Simulation summary

compound, symmetry, case, functional, remark, result, experimental value
Co2InNi, I4/mmm, -, PET-OMat-S (machine-learned potential), -, formation enthalpy 0.15 eV per atom, -
O4SZn, F-43m, -, r²SCAN+rVV10, doubtful, hole conductivity effective mass (directional harmonic mean) 7.636 m_e, -
FeNi2O3, P-3m1, -, SevenNet-l3i5 (machine-learned potential), not the ground state, elastic stiffness coefficient c44 51.05 GPa, -
Br4GeSr4, P-43m, -, HSE, -, computed Eg (direct) 0.596 eV, -
Cu, Fm-3m, -, r²SCAN, -, density of states within about 0.2 eV of the Fermi energy 0.285 states/eV per atom; Fermi-surface average of vF 11.41 10⁵ m/s; Hill-averaged shear modulus GH 57.72 GPa; Hill Young's modulus EH 155.0 GPa; elastic stiffness coefficient c11 202.2 GPa; elastic stiffness coefficient c12 144.9 GPa, "shear modulus = 48 GPa (fcc), Young's modulus = 123 GPa (approximate value), C11 = 169 GPa (fcc), C12 = 121 GPa (single crystal, 300 K)"
AlGaIn2O6, P-6m2, -0.75% biaxial strain in the (0001) plane, WC, -, CBM effective mass 0.24 m_e, -
Pb4Se3Te, C2/m, -, WC, -, computed electronic band gap 0.29 eV, -
GeSi5, I-4m2, -, HSE06@PBE, -, computed Eg (direct) 1.189 eV, -
EuGeO9Si3, P-6c2, -, PBE+U, -, magnetic moment per atom 0.50 μ_B/atom, -
tetradymite-type Sb2SeTe2, -, -, DFT-LDA, -, volume 28.8 Å^3/atom, "volume = 30.32 Å³/atom (302 K, diffraction)"
CoCu, Pmmn, on the lattice of PtCu, GGA-PBE, -, magnetic moment per atom 0.87 μ_B/atom, -
B1 HNa, -, +2.4% uniaxial strain along [001], DFT-LDA, doubtful, hole conductivity effective mass (directional harmonic mean) 1.361 m_e, -